DFT results

When W (Im-3m) is measured, the volume is 15.85 Å³/atom (diffraction). When W is calculated with r2SCAN meta-GGA, the mean atomic volume is 16.0 Å^3/atom.

Experiment gives CuO (C2/c) a volume of 10.11 Å³/atom (diffraction). We ran DFT (PBEsol) on CuO (P42/mmc) and found that its mean atomic volume is 10.7 Å^3/atom.

In the lab, LaAs (Fm-3m) shows a volume of 28.72 Å³/atom (diffraction). When rock-salt LaAs (Fm3̄m) is calculated with DFT-LDA, the mean atomic volume is 27.9 Å^3/atom.

When WVN₂ (Pmn2₁) (+3% (001) biaxial strain) is calculated with r2SCAN meta-GGA, the mean atomic volume is 11.6 Å^3/atom.

We ran TPSS on Pb₆S₃Se₂Te (P4/mmm) and found that its mean atomic volume is 29.1 Å^3/atom.

We ran PBE+D3(BJ) on Be₂AsI (P3m1) and found that its mean atomic volume is 21.1 Å^3/atom.

When AlGaTi₆C₂ (P4/mmm) is calculated with PET-OMat-S (machine-learned potential), the mean atomic volume is 14.5 Å^3/atom.

In the lab, SnZnCu2S4 (I-4) shows a volume of 20.02 Å³/atom (293 K, diffraction). When SnZnCu₂S₄ (I4̄) is calculated with PET-MAD-S 1.6+D3(BJ) (machine-learned potential), the mean atomic volume is 19.5 Å^3/atom.

We ran PET-OMat-S (machine-learned potential) on SnSi₃Ge₄ (Cm) (+1.5% (100) biaxial strain) and found that its mean atomic volume is 24.4 Å^3/atom.

We ran PET-OMat-S (machine-learned potential) on Al₂GaInSe₆ (R3) (+1.2% (0001) biaxial strain) and found that its mean atomic volume is 23.1 Å^3/atom.

When Ta₂LaNaO₆ (P4/mmm) (+1% (110) biaxial strain) is calculated with DFT (PBEsol), the mean atomic volume is 12.9 Å^3/atom.

When Co₆NbTa (P4/mmm) (uniaxial strain ∥ [001]: +3%) is calculated with DFT (PBEsol), the mean atomic volume is 11.7 Å^3/atom.